formula & symmetry & system & expt. & theory & result \\
\hline
Li3BiZn2O6 & C2/m, No. 12 & - & - & DFT-r2SCAN & ΔEf -1.64 eV atom⁻¹ \\
Ag6ZnAl & P-6m2 & compare: mixture & - & RPBE & volume V from the Hammer–Hansen–Nørskov functional (RPBE) 17.76 Å³ per atom; RPBE formation energy -0.033 eV atom⁻¹ \\
Co2CuGe2 & P-6m2, No. 187 & - & - & DFT-r2SCAN & ρ 8.21 g/cm3; decomposition energy ΔEd (compound minus competing phases) 207 meV per atom; atomisation energy per atom 4.08 eV atom⁻¹; density of states at the Fermi energy 0.34 per eV per atom \\
(100)-oriented PbIn2O5 surface & Cmcm, No. 63 & - & - & r2SCAN+rVV10 & surface energy σ 0.95 J m⁻² \\
alpha-Sn2P2O7 & P21/c & metal: Li, role: cathode & - & r2SCANh & average voltage vs. Li down to 1.5 V 2.62 V; lithium storage capacity with a lower cutoff voltage of 1.5 V 342 mAh/g; volume expansion on discharge to 1.5 V vs. Li metal 22 %; capacity fraction attributable to Sn if fully reduced 76 % \\
VRu3 & P63/mmc, No. 194 & - & - & DFT-r2SCAN & ρ 10.94 g/cm3; decomposition energy ΔEd (compound minus competing phases) 71 meV per atom; atomisation energy per atom 6.01 eV atom⁻¹; density of states at the Fermi energy 1.25 per eV per atom \\
CaZn2N2 & P-3m1 & - & - & r2SCAN+rVV10 & ΔEf -0.60 eV atom⁻¹ \\
Zn3MnS4 & P-4m2, No. 115 & - & - & DFT-r2SCAN & maximum local magnetic moment 4.12 μ_B; magnetisation μ0M 0.00 T; min(E_non-FM) − EFM -123 meV per magnetic atom \\
(110)-oriented AcAgBi2 surface & P4/nmm, No. 129 & - & - & r2SCAN+rVV10 & surface energy σ 0.84 J m⁻² \\
In2Si2O7 & C2/m & - & - & DFT-HSE06 & calculated band gap 4.72 eV \\
KBaBiO4 & I4mm, No. 107 & - & - & DFT-HSE06 & calculated Eg^dir 2.86 eV \\
Sr4Cr3O9 & C2, No. 5 & - & Sr4Cr3O9 (P3): volume = 13.14 Å³/atom (diffraction) & r2SCAN+U & cell volume per atom 13.1 Å³ per atom \\